Computed values

NbTiCrO6 (P4_2nm) | r²SCAN+U | volume per atom: 10.7 Å³/atom
BiYSe3 (P2_1/m), CB electrons | HSE06+SOC | (PF/τ)_max (300 K): 3.7 ×10¹⁰ W/(m K² s) | (PF/τ)_max (600 K): 10 ×10¹⁰ W/(m K² s) | (PF/τ)_max (900 K): 15 ×10¹⁰ W/(m K² s)
Cu2Ca3O4Br2 (I4/mmm) | r²SCAN+rVV10 | specific heat cv at 298 K: 0.503 J g⁻¹ K⁻¹
sanbornite (barium disilicate) | r²SCAN | volume per atom: 15.8 Å³/atom; vs observed: volume 15.05 Å³/atom (diffraction)
IrSb2 (P21/c) | HSE06+SOC | Seebeck coefficient α (undoped, direction of maximum σ, T = 600 K): 520 uV/K | Seebeck coefficient α (undoped, direction of maximum σ, T = 900 K): 327 uV/K | intrinsic S at T = 600 K along the principal axis with the second-largest σ: -371 uV/K | intrinsic S at T = 900 K along the principal axis with the second-largest σ: -245 uV/K | Seebeck coefficient S of the undoped material at 600 K along the principal axis of lowest conductivity: 495 uV/K | Seebeck coefficient S of the undoped material at 900 K along the principal axis of lowest conductivity: 338 uV/K
BeZnSi2P4 (I-4), holes | r²SCAN+SOC | 600 K Seebeck coefficient when doped to 1e+18 carriers per cubic centimeter: 657 uV/K | 600 K Seebeck coefficient when doped to 1e+19 carriers per cubic centimeter: 459 uV/K | 600 K Seebeck coefficient when doped to 1e+20 carriers per cubic centimeter: 266 uV/K | 600 K Seebeck coefficient when doped to 1e+21 carriers per cubic centimeter: 102 uV/K
TcSr2O4 (I4/mmm) | r²SCAN | specific heat cv at 298 K: 0.425 J g⁻¹ K⁻¹
Zn2MoO7Se (P2_1), for T = 300 K | r²SCAN | wavenumber below which modes carry 50% of the heat in a polycrystal with 100 nm grains: 40 1/cm | wavenumber below which modes carry 90% of the heat in a polycrystal with 100 nm grains: 189 1/cm